First-principles data

selenium (space group P3₁21, #152), -3% biaxial strain in the (0001) plane; r2SCAN+D3(BJ) (remark: doubtful: it relaxed to a cell whose proportions differ from the given one's by over 8%); volume per atom: 25.4 Å³ per atom; vs lab value: unstrained Se (P3121): volume 27.26 Å³/atom (diffraction)
lithium vanadium oxide (LiV₂O₄) (space group P2₁/m, #11), -4.5% uniaxial strain along [001]; PBE; DOS near E_F (about ±0.4 eV): 0.515 states/eV per atom; near-E_F spin polarization: 92.86 %; maximum site-projected spin moment: 1.122 μ_B